DFT results

1. MnAl2O4 spinel (space group Fd-3m): r2SCAN+rVV10 lattice constant a 8.179 Å [experimental value: a = 8.258 Å (galaxite, spinel, 298 K, X-ray diffraction)]
2. Tl2TeI6 (space group P21/c): r2SCAN+rVV10 formation energy -0.4 eV per atom
3. alpha-CaSiN2: DFT-PBE lattice constant a 5.166 Å, lattice constant b 10.280 Å, lattice constant c 14.865 Å [experimental value: a = 5.123, b = 10.207, c = 14.823 Å (150 K, diffraction, on the paper's own axes)]
4. rhombohedral Sb2Te3 (space group R-3m, no. 166): DFT (r2SCAN) formation energy -0.1 eV per atom [experimental value: formation enthalpy = -56.5 kJ/mol (rhombohedral, 298 K)]
5. PbCl2-type ThS2 (space group Pnma, no. 62): BLYP lattice constant a 7.406 Å, lattice constant b 4.427 Å, lattice constant c 8.823 Å [experimental value: a = 7.267, b = 4.273, c = 8.615 Å (diffraction, on the paper's own axes)]
6. cubic Co3Al2Si3O12 (space group Ia-3d, no. 230): optB86b-vdW formation energy -2.3 eV per atom
7. orthorhombic Cs2MgSn3Se8 (space group P212121, no. 19): RPBE (remark: it relaxed far from the starting structure) volume 43 Å³ per atom [experimental value: volume = 33.29 Å³/atom (293 K, diffraction)]
8. rock-salt CrN (space group Fm-3m): vdW-DF-cx (remark: without LO-TO splitting) highest zone-center phonon frequency 552 cm⁻¹ [experimental value: CrN (Fm-3m): highest zone-centre phonon = 403 cm⁻¹ (film, 300 K, far-infrared ellipsometry)]
9. orthorhombic AgTe (space group Pnma, no. 62): r2SCAN0 calculated band gap 1.6 eV [experimental value: band gap = 0.73 eV (orthorhombic)]
10. alpha-MnMoO4 (space group C2/m): DFT-PBEsol volume 14 Å³ per atom [experimental value: volume = 14.23 Å³/atom (diffraction)]
11. orthorhombic CsTbCdSe3 (space group Cmcm, no. 63): PBE+D3 volume 31 Å³ per atom [experimental value: volume = 31.23 Å³/atom (153 K, diffraction)]
12. cubic TlI: MS2 TO phonon at Γ 28.9 cm⁻¹ [experimental value: zone-centre TO phonon = 52 cm⁻¹ (CsCl type)]
13. rhombohedral Sc3CrO6 (space group R-3, no. 148): PBE+U (remark: without LO-TO splitting) highest zone-center phonon frequency 664 cm⁻¹
14. cubic pyrochlore AgSbO3: HSEsol formation energy -1.1 eV per atom
15. YAG (Y3Al5O12): r2SCAN+D4 volume 11 Å³ per atom [experimental value: volume = 10.82 Å³/atom (296 K, diffraction)]
16. Ruddlesden-Popper Sr2TiO4 (space group I4/mmm, no. 139), geometry optimized at the r²SCAN-D4 level: DFT (r2SCAN) (remark: of the electrons alone, at long wavelengths) refractive index 2.13, birefringence 0.0522
17. YGa (space group Cmcm): vdW-DF3-opt2 volume 24 Å³ per atom [experimental value: volume = 23.79 Å³/atom (diffraction)]
18. monoclinic Tl2Hg3Se4 (space group C2/c, no. 15): DFT-PBEsol calculated band gap 0.9 eV [experimental value: optical gap = 1.57 eV (at an unstated temperature)]
19. α-Na3AlF6: PET-MAD (a learned potential that was trained on r2SCAN), at its own relaxed structure and not DFT's volume 12 Å³ per atom [experimental value: volume = 11.75 Å³/atom (diffraction)]
20. rhombohedral RbTbSe2 (space group R-3m, no. 166), at the r2SCAN+rVV10 geometry: r2SCAN0 (remark: 4f levels left out) calculated least direct gap 4.45 eV
21. Cs2CrO4 (space group Pnma): DFT-PBEsol volume 21 Å³ per atom [experimental value: volume = 20.71 Å³/atom (diffraction)]
22. omega-WB2: BLYP bulk modulus 294 GPa [experimental value: bulk modulus = 349 GPa (powder, ultrasonic)]
23. Zn2MoO4(SeO3) (space group P21), on the r2SCAN structure: hybrid DFT (HSE06) calculated least direct gap 5.30 eV
24. cubic NiO (space group Fm-3m, no. 225): HSE06+D3 (remark: D3 may have made this false) TO phonon at Γ 396 cm⁻¹ [experimental value: zone-centre TO phonon = 401 cm⁻¹ (298 K, infrared absorption)]
25. B19 TiPt (space group Pmma, no. 51): vdW-DF2 lattice constant a 4.761 Å, lattice constant b 2.844 Å, lattice constant c 4.987 Å [experimental value: a = 4.55 Å (powder, X-ray diffraction, on the paper's own axes)]
26. cotunnite-type PbBr2 (space group Pnma, no. 62): BLYP formation energy -1.0 eV per atom [experimental value: formation enthalpy = -66.2 kcal/mol (PbCl2 type, 298 K)]
27. Ba3V4O13 (space group C2/c): PBE0 volume 17 Å³ per atom [experimental value: volume = 16.68 Å³/atom (diffraction)]
28. dhcp La: hybrid DFT (HSE06) spin moment of La 0.00 μB
29. vacancy-ordered double perovskite Cs2SnI6: DFT-PBEsol (remark: without LO-TO splitting) highest zone-center phonon frequency 158 cm⁻¹
30. tetragonal Tl4PbTe3 (space group I4/mcm, no. 140), at the r2SCAN+rVV10 geometry: HISS calculated least direct gap 0.44 eV [experimental value: band gap = 0.19 eV (tetragonal, single crystal, ellipsometry / UV-vis diffuse reflectance)]
31. otavite (CdCO3) (space group R-3c): MACE-MPA-0 (a learned potential that was trained on PBE), at its own relaxed structure and not DFT's formation energy -1.3 eV per atom [experimental value: formation enthalpy = -178.2 kcal/mol (298 K)]
32. beta-BeI2: HSEsol formation energy -0.7 eV per atom [experimental value: BeI2 (phase not stated): formation enthalpy = -188.7 kJ/mol (298 K)]